Calculated properties

AM05 run on S₃SbY, two-dimensional (2D) nanosheet finished: calculated E_gap = 1.82 eV
HSE06@PBE run on ordered GaSe₀.₅S₀.₅ (space group P3m1), ordered, space group P3m1, 0% unlike pairs finished: calculated E_gap = 1.89 eV
LDA+SOC run on ordered GaTe₀.₂₅Se₀.₇₅ (space group P3m1), +0.5% (0001) biaxial strain (remark: doubtful: the gap is so narrow that the bands may be crossed or inverted) finished: calculated E_gap = 0.10 eV
PBE run on W3TaO8 (space group P2/m) finished: calculated E_gap = 0.00 eV
PBE run on Ta2Nb2CN3 (space group P-6m2), -0.8% biaxial strain in the (0001) plane finished: calculated E_gap = 0.00 eV
PBEsol run on GeNbSi₃Ti (space group C2), uniaxial strain ∥ [100]: +1%, transverse dimensions constant finished: calculated E_gap = 0.00 eV
PBEsol run on Cs2TeI6 (space group Fm-3m) finished: calculated E_gap = 1.14 eV; vs experimental value: optical gap 1.52 eV (optical)
PBEsol run on Fe₂PSbSe₆, two-dimensional (2D) nanosheet, at the lattice parameters of Mn₂SbPSe₆ finished: calculated E_gap = 0.00 eV
HSEsol run on HfSb₂Se₂Sr (space group P4mm) finished: calculated E_gap = 0.00 eV
PBE run on Sr₂MgWO₆ (strontium magnesium tungsten oxide) (space group I4/m), -1% (001) biaxial strain finished: calculated E_gap = 3.03 eV; vs experimental value: unstrained Sr2MgWO6 (I4/m): band gap 3.6 eV (powder, diffuse reflectance)
r²SCAN+rVV10 run on ordered Ga₀.₆Al₀.₄N (space group R3m), +0.75% (0001) biaxial strain finished: calculated E_gap = 2.70 eV; vs experimental value: Ga0.6Al0.4N (alloy, wurtzite, P63mc): band gap 4.22 eV (film, 295 K, optical transmission)
rSCAN run on WMoO6 (space group P4mm), +0.75% biaxial strain in the (001) plane finished: calculated E_gap = 0.32 eV
PBEsol run on ordered Sn₀.₅Si₀.₅PbO₄ (space group Cmm2) finished: calculated E_gap = 0.00 eV
HSE06 run on ZrPb₃S₈ (zirconium lead sulfide), two-dimensional (2D) nanosheet finished: calculated E_gap = 0.69 eV
PBE run on GeO₆PbTi₂ (space group I4mm), -2% (001) biaxial strain finished: calculated E_gap = 1.77 eV
r2SCAN run on AlTaO₄ (aluminum tantalum oxide) (space group C2/m) finished: calculated E_gap = 4.59 eV